{"compound": "ordered CoNiAs0.25P0.75", "space_group": "I4mm", "system": "at 5 GPa", "method": "PET-OMAD-S (machine-learned potential)", "remark": "without LO-TO splitting", "highest-frequency Γ mode without LO–TO splitting [cm-1]": 495}
{"compound": "LiBeZrAu", "space_group": "F-43m", "method": "GGA-PBEsol", "remark": "without LO-TO splitting", "highest-frequency Γ mode without LO–TO splitting [cm-1]": 398}
{"compound": "W5Ag", "space_group": "Cmmm", "system": "+2% biaxial strain in the (001) plane, other dimensions held", "method": "HSE06", "remark": "without LO-TO splitting", "highest-frequency Γ mode without LO–TO splitting [cm-1]": 198}
{"compound": "MnCoNiSn", "space_group": "F-43m", "system": "on the lattice of MnCoNiAl", "method": "HSE06", "remark": "without LO-TO splitting", "highest-frequency Γ mode without LO–TO splitting [cm-1]": 302}
{"compound": "PbTi2O5", "space_group": "C2", "system": "on the lattice of BaTi2O5", "method": "r²SCAN", "remark": "without LO-TO splitting", "highest-frequency Γ mode without LO–TO splitting [cm-1]": 804}
{"compound": "SnPb2O4", "space_group": "P1", "system": "+1.5% biaxial strain in the (001) plane", "method": "rVV10", "remark": "without LO-TO splitting", "highest-frequency Γ mode without LO–TO splitting [cm-1]": 602}
{"compound": "ordered Mo0.25W0.75", "space_group": "Immm", "system": "-1% biaxial strain in the (010) plane", "method": "EAM (force field)", "remark": "without LO-TO splitting", "highest-frequency Γ mode without LO–TO splitting [cm-1]": 268}
{"compound": "ScIn3O6", "space_group": "R3", "method": "SevenNet-0 (machine-learned potential)", "remark": "without LO-TO splitting", "highest-frequency Γ mode without LO–TO splitting [cm-1]": 568}
{"compound": "ZnY3N", "space_group": "Pmmm", "system": "on the lattice of MgY3N", "method": "HSE06", "remark": "without LO-TO splitting", "highest-frequency Γ mode without LO–TO splitting [cm-1]": 359}
{"compound": "Al2O3", "space_group": "R3m", "method": "GGA-PBEsol", "remark": "without LO-TO splitting", "highest-frequency Γ mode without LO–TO splitting [cm-1]": 848, "measured": "Al2O3 (corundum, R-3c): highest zone-centre phonon = 751 cm⁻¹ (ceramic, Raman backscattering)"}
{"compound": "In5N4P", "space_group": "R3m", "system": "-0.75% uniaxial strain along [0001]", "method": "PET-OMat-S (machine-learned potential)", "remark": "without LO-TO splitting", "highest-frequency Γ mode without LO–TO splitting [cm-1]": 538}
{"compound": "AlZn3", "space_group": "R-3m", "system": "-1.5% biaxial strain in the (0001) plane", "method": "r²SCAN", "remark": "without LO-TO splitting", "highest-frequency Γ mode without LO–TO splitting [cm-1]": 248}
{"compound": "CsRbSrTe2O8", "space_group": "R3m", "method": "SevenNet-l3i5 (machine-learned potential)", "remark": "without LO-TO splitting", "highest-frequency Γ mode without LO–TO splitting [cm-1]": 809}
{"compound": "In3PO7", "space_group": "R3m", "method": "r²SCAN", "remark": "without LO-TO splitting", "highest-frequency Γ mode without LO–TO splitting [cm-1]": 1044}
{"compound": "TiMnRhGe", "space_group": "F-43m", "system": "on the lattice of TiMnRhSn", "method": "LDA", "remark": "doubtful; without LO-TO splitting", "highest-frequency Γ mode without LO–TO splitting [cm-1]": 210}
{"compound": "Ni4NbWAl6", "space_group": "C2/m", "method": "GGA-PBEsol", "remark": "without LO-TO splitting", "highest-frequency Γ mode without LO–TO splitting [cm-1]": 439}
{"compound": "MgY2ScP", "space_group": "P4/mmm", "method": "HSE06", "remark": "without LO-TO splitting", "highest-frequency Γ mode without LO–TO splitting [cm-1]": 458}
{"compound": "Ba2In2O5", "space_group": "Ima2", "method": "GGA-PBEsol", "remark": "without LO-TO splitting", "highest-frequency Γ mode without LO–TO splitting [cm-1]": 627}
{"compound": "NaCdIrH6", "space_group": "F-43m", "method": "r²SCAN", "remark": "without LO-TO splitting", "highest-frequency Γ mode without LO–TO splitting [cm-1]": 2140}
{"compound": "TaPd2Zn", "space_group": "P4/mmm", "method": "MACE-MPA-0 (machine-learned potential)", "remark": "without LO-TO splitting", "highest-frequency Γ mode without LO–TO splitting [cm-1]": 180}
{"compound": "Ca6GeO8", "space_group": "Fm-3m", "method": "GGA-PBEsol", "remark": "without LO-TO splitting", "highest-frequency Γ mode without LO–TO splitting [cm-1]": 518}
{"compound": "scheelite-type YVO4", "space_group": "I41/a", "method": "r²SCAN", "remark": "without LO-TO splitting", "highest-frequency Γ mode without LO–TO splitting [cm-1]": 846, "measured": "highest zone-centre phonon = 829 cm⁻¹ (Raman)"}
{"compound": "CdZn2Te3", "space_group": "Cmc21", "method": "GGA-PBEsol", "remark": "without LO-TO splitting", "highest-frequency Γ mode without LO–TO splitting [cm-1]": 189}
{"compound": "InSnSb", "space_group": "F-43m", "method": "r²SCAN", "remark": "without LO-TO splitting", "highest-frequency Γ mode without LO–TO splitting [cm-1]": 99}
{"compound": "BeCd2ZnTe4", "space_group": "R3m", "system": "+3% biaxial strain in the (0001) plane", "method": "GGA-PBEsol", "remark": "without LO-TO splitting", "highest-frequency Γ mode without LO–TO splitting [cm-1]": 461}
{"compound": "ZnSiN2", "space_group": "I-42d", "method": "r²SCAN", "remark": "without LO-TO splitting", "highest-frequency Γ mode without LO–TO splitting [cm-1]": 894}
{"compound": "La2ZnPtO6", "space_group": "R-3", "method": "r²SCAN", "remark": "without LO-TO splitting", "highest-frequency Γ mode without LO–TO splitting [cm-1]": 662}
{"compound": "pilsenite (Bi4Te3)", "space_group": "R-3m", "method": "GGA-PBEsol", "remark": "without LO-TO splitting", "highest-frequency Γ mode without LO–TO splitting [cm-1]": 133, "measured": "Bi4Te3 (R-3m): highest zone-centre phonon = 132.2 cm⁻¹ (film, 50 nm, Raman)"}
{"compound": "K2TiCl6", "space_group": "P-3m1", "method": "GGA-PBEsol", "remark": "without LO-TO splitting", "highest-frequency Γ mode without LO–TO splitting [cm-1]": 330}
{"compound": "SrPtSi3", "space_group": "I4mm", "system": "at 5 GPa", "method": "GGA-PBEsol", "remark": "without LO-TO splitting", "highest-frequency Γ mode without LO–TO splitting [cm-1]": 396}
{"compound": "InAl2As2Bi", "space_group": "Pm", "system": "on the lattice of InAl2As2Sb", "method": "GGA-PBEsol", "remark": "without LO-TO splitting", "highest-frequency Γ mode without LO–TO splitting [cm-1]": 358}
{"compound": "Nb4Mo3Pt", "space_group": "Pmmm", "system": "+3% biaxial strain in the (001) plane", "method": "GGA-PBEsol", "remark": "without LO-TO splitting", "highest-frequency Γ mode without LO–TO splitting [cm-1]": 247}